Cs2ThCl6 (P-3m1): theory against experiment

Volume. Calculations give 32.67 Å³/atom with r2SCAN+rVV10, 34.28 Å³/atom with r2SCAN, 36.55 Å³/atom with PBE and 34.2 Å³/atom with r2SCAN0. Experiment gives 33.68 Å³/atom (diffraction).

Lattice constant a. Calculations give 7.649 Å with r2SCAN. In the lab it is 7.614 Å (diffraction) and 7.59 Å (K2GeF6 type).

Formation energy. Calculations give -2.558 eV/atom with r2SCAN+rVV10, -2.549 eV/atom with r2SCAN0, -2.497 eV/atom with r2SCAN and -2.226 eV/atom with PBE. Measurements give -2128 kJ/mol, or -2.451 eV/atom (formation enthalpy, 298 K, solution calorimetry in hydrochloric acid).

Lattice constant c. Calculations give 6.09 Å with r2SCAN. In the lab it is 6.026 Å (K2GeF6 type).